- Rb<sub>5</sub>Gd<sub>2</sub>Sc<sub>3</sub>O<sub>10</sub> in No. 63: r²SCAN+U ΔSCF, scaled to measurement estimated position of the lowest-energy 4f–5d absorption of trivalent cerium 1.97 eV
- SnCaN2 in R-3m: r²SCAN+U ΔSCF, scaled to measurement estimated position of the lowest-energy 4f–5d absorption of trivalent cerium 2.07 eV
- RbSrCl3 in R-3: r²SCAN+U ΔSCF, scaled to measurement estimated position of the lowest-energy 4f–5d absorption of trivalent cerium 3.76 eV
- CaZn(CO<sub>3</sub>)<sub>2</sub> in No. 53: PBEsol ΔSCF, scaled to measurement estimated position of the lowest-energy 4f–5d absorption of trivalent cerium 3.26 eV